Computed values

GaBP2 in P3m1, +1% uniaxial strain along [0001] by SCAN -> elastic strain energy 1.437 meV per atom, stress along the uniaxial loading direction (positive for tension) 3.035 GPa
Ge3Sn3N8 in P-6 by PET-OMat-S (machine-learned potential) -> bulk elastic modulus 93 GPa
NbMoSi4 in Cmmm by r2SCAN -> average volume per atom 14.0 Å³ per atom
CaSO4 in F-43m by SevenNet-0 (machine-learned potential) -> E_form -2.14 eV/atom; vs observed: CaSO4 (Cmcm): formation enthalpy -1434.5 kJ/mol (298 K, anhydrous)
Mo2Se3Te in P3m1, +0.5% uniaxial strain along [11-20] by vdW-DF-C09 -> calculated band gap 0.58 eV; vs observed: Mo2Se3Te (alloy, P63/mmc): optical gap 1.42 eV (1 layer, photoluminescence peak)
ScYO3 in P63/mmc by PBE -> average volume per atom 14.3 Å³ per atom
Bi4SSeTe4 in C2/m, at 6 GPa by LDA -> average volume per atom 28.0 Å³ per atom
Na6MnCl8 in Fm-3m, -1.5% uniaxial strain along [110] by PBEsol -> crystal density 2.301 g/cm3, average nearest-neighbor distance ⟨dNN⟩ 2.658 Å, shortest Mn–X distance (X in the first shell) 2.523 Å, longest center-to-vertex distance in the Mn coordination polyhedron 2.527 Å, average lateral strain 0.411 %
Si-III by LDA -> ΔE (vs. C2/m phase) 56.02 meV per atom
KBa4Sb3O in I4/mcm, +1% uniaxial strain along [001] by PBE -> average volume per atom 37.7 Å³ per atom
SnSiO4 in P21212 by rigid-ion Morse (force field) (remark: without LO-TO splitting) -> highest optical phonon frequency at Γ 908 cm-1
TiPBr in P-6m2, +0.75% biaxial strain in the (0001) plane by rVV10 (remark: without LO-TO splitting) -> highest optical phonon frequency at Γ 412 cm-1
HfSn3O8 in P-4m2 by HSE06+D3(BJ)-ATM -> calculated band gap 2.55 eV
In2Ga2Se3Te in P3m1, -1.5% biaxial strain in the (0001) plane by PBE+D3(BJ) -> elastic strain energy 3.587 meV per atom, average in-plane normal stress (+ tensile, − compressive) -1.313 GPa
Mg2Zn3CdO6 in Cm, -3% uniaxial strain along [010] by PBEsol -> longest center-to-vertex distance in the Cd coordination polyhedron 2.168 Å, average lateral strain 1.053 %
Hf4Al2CN in P-3m1, -0.8% biaxial strain in the (0001) plane by PET-OMat-S (machine-learned potential) -> elastic strain energy 1.765 meV per atom, average in-plane normal stress (+ tensile, − compressive) -2.223 GPa
HfZr4Ti3Si8 in Pm, +0.75% biaxial strain in the (001) plane by PBE -> longest center-to-vertex distance in the Ti coordination polyhedron 2.824 Å, lattice strain perpendicular to the (001) planes -0.393 %
alpha-LiGaO2 in R-3m by PBEsol -> average volume per atom 8.9 Å³ per atom; vs observed: LiGaO2 (Pna21): volume 10.75 Å³/atom (diffraction)
Sn2HfS6 in P-3m1 by RPBE (remark: doubtful) -> hole effective mass (harmonic mean over directions) 0.866 m_0
Mg2Pb2Se3Te in P3m1 by r2SCAN -> CBM effective mass 0.65 m_0
NaH in Fm-3m by PBE -> VRH shear modulus G 19.38 GPa, Young's modulus (Voigt–Reuss–Hill average) 45.54 GPa, C11 43.97 GPa, C12 13.05 GPa, C44 22.53 GPa
SiS2 in P42/nmc by GW (G0W0 from PBEsol) -> calculated band gap 2.79 eV
Li2NbAsO6 in R3 by PBE -> average volume per atom 10.8 Å³ per atom
Hf2Pd in I4/mmm by PBEsol -> C44 79.91 GPa, polycrystalline Poisson's ratio ν (Hill average) 0.319, longitudinal sound velocity vl (polycrystalline) 4.118 km/s, S-wave velocity of the polycrystalline material 2.123 km/s, elastic Debye temperature θD 266.6 K